Simulation summary

Compound  Space group  Case  Functional  Remark  Result  experiment
Lu<sub>2</sub>O<sub>2</sub>Se  P-3m1  -  r2SCAN  -  density 9.448 g cm⁻³; average distance from each atom to its closest neighbor 2.366 Å; a 3.742 Å; cell parameter along the c axis 6.680 Å; average Lu-site bond length (4 nearest neighbors) 2.231 Å  a = 3.741 Å (single crystal, 100 K, single-crystal X-ray diffraction)
Ti<sub>5</sub>In  P-62m  +1% biaxial strain in the (0001) plane, other dimensions held  LDA  -  D(E) averaged from about 0.2 eV below to about 0.2 eV above E<sub>F</sub> 1.016 states/eV per atom  -
RbIn<sub>4</sub>I<sub>5</sub>  I4/m  -  PET-OMAD-S (machine-learned potential)  without LO-TO splitting  highest Γ-point phonon frequency 114 cm-1  -
BaIn<sub>2</sub>  Imma  +0.75% biaxial strain in the (001) plane  MACE-MPA-0 (machine-learned potential)  -  strain-induced change in total energy 0.486 meV/atom; ⟨σ<sub>∥</sub>⟩ (tension positive) 0.317 GPa  -
CBrN  Pmmn  at 2 GPa  mTASK  -  theoretical band-gap energy 6.63 eV  -
Ca<sub>5</sub>SSe<sub>4</sub>  Immm  -  r2SCAN  -  V/N 25.6 Å3/atom  -
BaBeGeO4  Cm  on the lattice of BaBeSiO4  PBEsol  -  softest optical mode frequency at q = 0 (negative if unstable) -43.62 cm-1; relative permittivity ε<sub>r</sub> (electronic contribution, averaged over directions) 3.293; polarization-averaged long-wavelength refractive index 1.815  -
arsenopyrite (FeAsS)  -  at 4.5 GPa  r2SCAN  -  isotropic shear modulus μ (Hill approximation) 138.7 GPa; Hill Young's modulus E<sub>H</sub> 329.0 GPa; VRH Poisson's ratio 0.186; longitudinal sound velocity v<sub>l</sub> (polycrystalline) 7.430 km/s; polycrystalline shear wave velocity 4.614 km/s  -
GdInO<sub>3</sub>  R-3c  -  HSE06  -  electron band mass 0.39 m_e  -
FeV  Pm-3m  -3% biaxial strain in the (001) plane, other dimensions held  r2SCAN  doubtful  average distance from each atom to its closest neighbor 2.495 Å; minimum first-shell coordination distance d<sub>min</sub> of V 2.495 Å; longest V–X distance (X = first-shell neighbor) 2.495 Å  -
LiSiNO  R3m  -  PBEsol  -  single-crystal elastic constant C33 181.3 GPa; single-crystal elastic constant C44 36.17 GPa; VRH Poisson's ratio 0.255; longitudinal sound velocity v<sub>l</sub> (polycrystalline) 8.828 km/s; polycrystalline shear wave velocity 5.060 km/s; elastic Debye temperature θ<sub>D</sub> 789.7 K  -
AlN  P4<sub>2</sub>/mnm  +1% biaxial strain in the (110) plane  PBEsol  -  theoretical band-gap energy 3.62 eV  unstrained AlN (adamantine, P63mc): band gap 6.2 eV (300 K)
VCu  Cmmm  -  PBEsol  -  theoretical band-gap energy 0.00 eV  -
HfNb2O7  Pa-3  -  PBEsol  -  hole effective mass m<sub>h</sub>* harmonically averaged over directions 6.184 m_e; isotropic shear modulus μ (Hill approximation) 27.73 GPa; Hill Young's modulus E<sub>H</sub> 71.28 GPa; single-crystal elastic constant C11 102.4 GPa; single-crystal elastic constant C12 31.73 GPa  -
LaZn2Ga3  P6/mmm  -  r2SCAN  -  formation energy -0.37 eV/atom  -
9R-BaRuO3  R-3m  -2.4% uniaxial strain along [11-20]  PBEsol  doubtful: the average over energy may be far from the value at the Fermi level itself, and can even change the other way  D(E) averaged from about 0.4 eV below to about 0.4 eV above E<sub>F</sub> 0.582 states/eV per atom  -
ZnC<sub>4</sub>H<sub>4</sub>Se<sub>2</sub>S<sub>2</sub>  C2  -  r2SCAN  -  relative permittivity ε<sub>r</sub> (electronic contribution, averaged over directions) 3.788; polarization-averaged long-wavelength refractive index 1.946  -
LaCo<sub>3</sub>Pd<sub>2</sub>  Cmmm  -3% uniaxial strain along [010]  r2SCAN+rVV10  -  V/N 16.0 Å3/atom  -
SbPO<sub>4</sub>  Cmcm  -  HSE06  -  theoretical band-gap energy 5.00 eV  -
rock-salt TaC  -  -1.5% biaxial strain in the (110) plane  AM05  -  softest optical mode frequency at q = 0 (negative if unstable) 571.9 cm-1  -
TaZn<sub>7</sub>  Fm-3m  -  PET-OMat-S (machine-learned potential)  -  isotropic shear modulus μ (Hill approximation) 32.58 GPa; Hill Young's modulus E<sub>H</sub> 87.32 GPa; single-crystal elastic constant C11 111.6 GPa; single-crystal elastic constant C12 80.64 GPa; single-crystal elastic constant C44 53.33 GPa; VRH Poisson's ratio 0.340  -
Ti<sub>4</sub>CoIrAl<sub>4</sub>  P-1  -  PBEsol  doubtful: it relaxed to a cell whose proportions differ from the given one's by over 8%  formation energy -0.45 eV/atom  -
Ti<sub>3</sub>RhMnCo  I4/mmm  -  LDA  doubtful: it includes the strain energy of another functional's geometry  formation energy -0.56 eV/atom  -
Ra<sub>2</sub>YBiO<sub>6</sub>  C2/m  -  r2SCAN  doubtful  electron band mass 0.40 m_e  -